DFT results

Na3AuS2 (R32) by hybrid DFT (HSE06) → enthalpy of formation -0.79 eV per atom
Na₄Cd₄P₂BiSb (Pm, no. 6), shear strain of +3.38% between the [100] and [010] directions by DFT (r2SCAN) → strain energy per atom 1.746 meV atom⁻¹, tangential stress 0.694 GPa
Co-Pt-Al compound CoPtAl₂ (P2₁, no. 4), uniaxial [100] strain of -0.75% by hybrid DFT (HSE06) → magnetization M 0.29 μB/atom
Ba-Zn-Bi compound Ba₂ZnBi₂ (Ibam, no. 72), uniaxial [010] strain of +2.4% by MACE-MPA-0 (machine-learned potential) → strain energy per atom 3.283 meV atom⁻¹, uniaxial normal stress (compression negative) 1.101 GPa
Ti-Co-Al compound TiCo₂Al (P4/mmm, no. 123), cell parameters taken from TiRu₂Al by optB88-vdW → average DOS within approximately ±0.2 eV of the Fermi level 0.520 states/eV per atom, average vF 3.295 10⁵ m/s, spin polarization P close to the Fermi level 59.07 %, maximum local spin moment 0.709 μB; vs lab value: unstrained TiCo2Al (Fm-3m): ordered moment 0.35 μB (for Co)
Sc2SnN3 (P-3m1) by DFT (r2SCAN) → cell volume per atom 11.8 A^3/atom
CdClI (P21/m), +3.6% uniaxial strain along [001] by rev-vdW-DF2 → hole conductivity effective mass (directional harmonic mean) 0.667 m_0, strain energy per atom 4.216 meV atom⁻¹, uniaxial normal stress (compression negative) 1.194 GPa
Co-Ni-In compound CoNiIn₁₂ (I4/mmm, no. 139), under biaxial strain of -0.75% in the (110) plane by DFT-PBEsol (remark: doubtful) → strain energy per atom 0.880 meV atom⁻¹
MgCd2Zn4Te7 (R3m), at 1 GPa by PET-OMat-S+D3(BJ) (machine-learned potential) → cell volume per atom 30.0 A^3/atom
Ti₂N₂S (Cmc2₁, no. 36), uniaxial [001] strain of -1% by DFT-PBEsol → total (electronic + ionic) dielectric constant 15.2
RhNi6Au (P4/mmm) by DFT (LDA) → average DOS within approximately ±0.2 eV of the Fermi level 1.567 states/eV per atom, spin polarization P close to the Fermi level -50.00 %, maximum local spin moment 0.722 μB
W-Pt compound W₃Pt (Pm-3n, no. 223) by hybrid DFT (HSE06) → bulk modulus B 326 GPa
Pd₂TeSe₆ (P-31m, no. 162) by DFT-PBEsol → enthalpy of formation -0.22 eV per atom
GeSi₈C (R3m, no. 160), uniaxial [11-20] strain of -3% by SCAN → computed band gap 0.00 eV
Mo-Os compound MoOs₃ (Pmmn, no. 59), under biaxial strain of +1.5% in the (100) plane by HSE12s → cell volume per atom 14.3 A^3/atom
InGa₃P₃Sb (P3m1, no. 156) by DFT-PBEsol → polycrystalline shear modulus in the Voigt-Reuss-Hill approximation 35.90 GPa, modulus of elasticity (Hill average) 91.36 GPa, elastic stiffness c11 115.9 GPa, elastic stiffness c12 48.48 GPa, elastic stiffness c13 31.75 GPa, elastic stiffness c33 146.3 GPa